| Compound | Symmetry | Method | Mean atomic volume [A^3/atom] | measured |
|---|---|---|---|---|
| Au1 La1 O3 | P2₁/m | PBEsol | 15.4 | Au1 La1 O3 (Pbcm): volume 15.02 Å³/atom (diffraction) |
| Ca2SnSb2 | C2/m | PBEsol | 28.6 | - |
| Ba1 Ga2 Te4 | Cccm | PBEsol | 34.0 | - |
| Be1 Hg1 Te5 Zn3 | P1 | HSE06 | 28.6 | - |
| Mg1 Pd6 Sc1 | P4/mmm | HSE06 | 15.6 | - |
| Mo1 Pd2 Pt2 W1 | Pmm2 | PBEsol | 14.7 | - |
| B2TeSeS2 | P-1 | rVV10 | 24.4 | - |
| Cs2Se3 | Cmc21 | r²SCAN | 39.1 | volume 37.86 Å³/atom (diffraction) |
| Pt1 Si1 Ta1 | Pnma | PET-OMAD-S (machine-learned potential) | 14.9 | - |
| Cl8 K2 O2 Os1 Ru1 | P1̄ | r2SCAN+D3(BJ) | 22.1 | - |
| CsY2Br7 | Cmmm | HSE06 | 36.5 | - |
| Al1 As1 S1 Si1 | P3m1 | PET-MAD-S 1.6+D3(BJ) (machine-learned potential) | 22.1 | - |
| As8 Sc3 Y5 | R3̄m | PBEsol | 22.3 | - |
| YAgS2 | P-421m | PBEsol | 21.0 | - |
| Ba5 Nb4 O15 | P3̄m1 | r²SCAN | 14.4 | volume 14.28 Å³/atom (298 K, diffraction) |
| La3 O6 Y1 | Cm | PBEsol | 15.3 | - |